Task: estimate the HISS result for La4Y2C3Se3 (space group C2/m).
Answer: calculated direct band gap 0.695 eV

Task: estimate the HSEsol result for Sc2As2Se3Te3 (space group Pm) (at 4 GPa).
Answer: calculated direct band gap 0.549 eV

Q: What does DFT (r2SCAN) give for SbAs3S4Te2 (space group Cm) (on the lattice of SbGa3S4Te2)?
A: The calculated direct band gap is 0.733 eV.

Q: What does hybrid DFT (HSE06) give for Ba2LaSbO6 (space group Fm-3m) (on the lattice of Ba2TbSbO6)?
A: The calculated direct band gap is 6.141 eV.

Task: estimate the LAK result for CaSeO3 (space group P21/c).
Answer: calculated direct band gap 5.079 eV

Task: estimate the DD-r²SCANH result for CS2 (space group P42/mnm) (at 1.5 GPa).
Answer: calculated direct band gap 4.757 eV

Task: estimate the hybrid DFT (HSE06) result for Pb6S2SeTe3 (space group C2/m).
Answer: calculated direct band gap 1.062 eV and median optical transition energy 2.784 eV

Q: What does HLE17 give for Ag2CdGeS3Se (space group Cm)?
A: The calculated direct band gap is 1.210 eV.

Q: What does hybrid DFT (HSE06) give for Ag4CuAuNb2Te8 (space group I-4m2)?
A: The calculated direct band gap is 1.817 eV.

Q: What does DFT-PBEsol give for BiNbO4 (space group Cmc21) (+1.5% biaxial strain in the (001) plane, other dimensions held)?
A: The calculated direct band gap is 2.743 eV.
When unstrained BiNbO4 (P-1) is measured, the band gap is 3.36 eV (powder, diffuse reflectance).

Task: estimate the LAK result for In2HfBr2I4 (space group C2/m) (-3% biaxial strain in the (100) plane).
Answer: calculated direct band gap 2.459 eV

Task: estimate the hybrid DFT (HSE06) result for zinc metagermanate (ZnGeO3) (space group Amm2).
Answer: calculated direct band gap 3.371 eV